Calculated properties

| Compound | Space group | System | Theory | Remark | Result | measured |
|---|---|---|---|---|---|---|
| Cs2AgCuO2 | C2/m | - | r2SCAN | - | ΔE_f -0.96 eV/atom | - |
| Cu2HgSe4Si | I-4 | - | MACE-MPA-0+D3(BJ) (machine-learned potential) | without LO-TO splitting | maximum zone-center phonon frequency (no LO-TO splitting) 360 1/cm | - |
| delta3-MoN | - | - | PBE | - | volume 10.1 Å3/atom | volume = 10.01 Å³/atom (diffraction) |
| triphylite (FeLiO4P) | - | - | revPBE | not the ground state | net spin moment 0.57 μB per atom | saturation moment per atom = 0.6286 μB (orthorhombic olivine, single crystal, in a saturating field, 5 K, pulsed-field magnetization) |
| AlBNP | P-6m2 | +1% uniaxial strain along [11-20] | PBE+D3(BJ) | - | lattice constant a 3.157 angstrom; lattice parameter c 6.521 angstrom; theoretical density 2.425 g/cc; nearest-neighbor distance averaged over all atoms 1.825 angstrom; smallest first-neighbour distance of boron 1.823 angstrom; maximum first-shell bond length around boron 1.832 angstrom | - |
| PtV3 | Pm-3n | same cell size and shape as V3Co | PBEsol | - | N(E) within ~0.2 eV of E_F 1.228 states/eV per atom | - |
| GeO8Zr3 | Immm | -2% [010] uniaxial strain | PBE | - | lattice constant a 6.426 angstrom; lattice parameter b 6.652 angstrom; lattice parameter c 6.781 angstrom; theoretical density 5.434 g/cc; nearest-neighbor distance averaged over all atoms 1.996 angstrom; smallest first-neighbour distance of zirconium 2.051 angstrom | - |
| Cd2Te3Zn | I-4m2 | external pressure of 4 GPa | HSE06@PBE | - | computed lowest direct bandgap 1.917 eV | - |
| ZnSnGe2O4 | I4mm | - | rev-vdW-DF2 | - | ΔE_f -1.31 eV/atom | - |
| As8SSe3 | P3m1 | - | MACE-MPA-0 (machine-learned potential) | doubtful: it includes the strain energy of another functional's geometry | ΔE_f 0.00 eV/atom | - |
| PtSe2Te2Zr | P2/m | - | PBE+D3(BJ) | - | N(E) within ~0.2 eV of E_F 0.323 states/eV per atom | - |
| FeCoB2 | Pmn21 | +1% biaxial strain in the (001) plane | PET-OMat-S (machine-learned potential) | - | strain energy E_s 2.265 meV/atom; half-trace of the in-plane stress tensor (compression negative) 4.553 GPa | - |
| B4CrW | P-6m2 | - | SCAN | doubtful: it includes the strain energy of another functional's geometry | ΔE_f -0.30 eV/atom | - |
| SSn | - | 2D sheet, uniaxial ε = +3.2% along the shortest lattice translation | PBEsol | - | in-plane transverse strain -2.165 % | - |
| B3V2 | Cmcm | shear strain of +3% between the [001] and [010] directions | PET-OMat-S (machine-learned potential) | - | strain energy E_s 5.579 meV/atom; shearing stress (τ) 7.174 GPa | - |
| CoAuCuIn | F-43m | -3.6% biaxial strain in the (110) plane | LDA | doubtful | strain along the (110) plane normal 3.446 % | - |
| C4GeSi5 | P3m1 | external pressure of 12 GPa | MACE-MPA-0 (machine-learned potential) | - | volume 11.3 Å3/atom | - |
| InGaAlP3 | Imm2 | - | PBE | doubtful | CBM effective mass 0.17 m₀ | - |
| VSSe | P-6m2 | - | PBE+D3(BJ) | - | theoretical density 5.062 g/cc; nearest-neighbor distance averaged over all atoms 2.409 angstrom; lattice constant a 3.210 angstrom; lattice parameter c 11.91 angstrom; ⟨d_NN⟩ (V site, 6-fold coordination) 2.409 angstrom | - |
| CCaNP | R3m | - | PBEsol | - | theoretical density 2.084 g/cc; nearest-neighbor distance averaged over all atoms 1.657 angstrom; lattice constant a 4.048 angstrom; lattice parameter c 16.35 angstrom; average distance from the P site to its first coordination shell 1.645 angstrom | - |
| high tridymite (O2Si) | - | (11-20) biaxial strain, ε = -3% | BKS (force field) | - | volume 16.5 Å3/atom | unstrained O2Si (P63/mmc): volume = 15.23 Å³/atom (diffraction) |
| Co4Fe2InSi | R-3m | - | MACE-MPA-0 (machine-learned potential) | - | lowest zone-center optical phonon frequency (negative if imaginary) 124.7 1/cm | - |
| C2TiV | R-3m | (11-20) biaxial strain, ε_∥ = +2%, ε_⊥ = 0 | GFN1-xTB (tight binding) | - | strain energy E_s 12.66 meV/atom; half-trace of the in-plane stress tensor (compression negative) 10.30 GPa | - |
| O9Pb3Ti2Zr | P4mm | (001) biaxial strain, ε = +1.5% | SevenNet-l3i5 (machine-learned potential) | - | volume 14.2 Å3/atom | - |